DFT results

r²SCAN+U gives trigonal PbCoPtO$_6$ (space group P$\bar{3}$1c) a minimum Co–O interatomic distance of 1.89 angstrom, a minimum Pt–O interatomic distance of 1.96 angstrom and a minimum Pb–O interatomic distance of 2.22 angstrom.
r²SCAN predicts that La2YScS6 (space group P21/c) has a B/G of 2.22, a longitudinal acoustic velocity of 5.34 km/s, a transverse sound velocity of 2.83 km/s, a Debye velocity of 3.17 km/s, a Debye temperature (Θ$_D$) of 326 K and a minimum lattice thermal conductivity of 0.73 W/mK.
r²SCAN+U+rVV10 predicts that monoclinic Ra$_2$CuCl$_6$ (space group P2$_1$/c) has a minimum Cu–Cl interatomic distance of 2.30 angstrom and a minimum Ra–Cl interatomic distance of 3.19 angstrom.
r²SCAN predicts that rhombohedral Au$_{12}$Zn$_6$In (space group R$\bar{3}$) has a formation energy per atom of -0.17 eV per atom.
r²SCAN gives hexagonal Sc$_6$PdSb$_2$ (space group P$\bar{6}$2m) a total spin moment (SOC included) of 4.54 μB per formula unit.
r²SCAN predicts that monoclinic Na$_2$B$_2$Se$_7$ (space group C2/c) has an atomic volume of 24.0 Å3/atom. When it is measured, the volume is 23.54 Å³/atom (diffraction).
r²SCAN predicts that CsCl-type LiPd (space group Pm-3m) has an electronic density of states at the Fermi level N(E$_F$) of 0.28 per eV per atom.
r²SCAN+U gives FeHfTaO6 (space group P42nm) a mean local plus induced spin moment per Fe atom of 5 μ_B.
r²SCAN gives the 119Sn Mössbauer spectrum of Cu10ZnFe4Sn5S20 (space group I-42m) a mean IS (vs. CaSnO$_3$ or SnO$_2$) of 1.76 mm/s.
r²SCAN predicts that Ba2AsF7 (space group C2/c) has an average QTAIM charge of Ba of 1.74 e, an average QTAIM charge of As of 2.05 e and an average QTAIM charge of F of -0.79 e.
r²SCAN predicts that trigonal Hf$_4$In$_2$CP (space group P$\bar{3}$m1) has an unscreened Drude plasma energy of 3.34 eV, a minimum unscreened plasma energy over polarizations of 2.39 eV, a lowest plasmon energy ħω_pl of 15.94 eV, an α$_s$ (opaque sample) of 47 %, a luminous transmittance of a 10 nm thick film of 25 % and a bandwidth of hyperbolic dispersion of 0.00 eV.
r²SCAN gives hexagonal YIr$_2$ (space group P6$_3$/mmc) an interband imaginary permittivity ε″ at 0.5 eV of 78, an interband imaginary permittivity ε″ at 0.75 eV of 79, an interband imaginary permittivity ε″ at 1 eV of 62, an interband imaginary permittivity ε″ at 1.25 eV of 47, an interband imaginary permittivity ε″ at 1.5 eV of 35 and an interband imaginary permittivity ε″ at 2 eV of 34.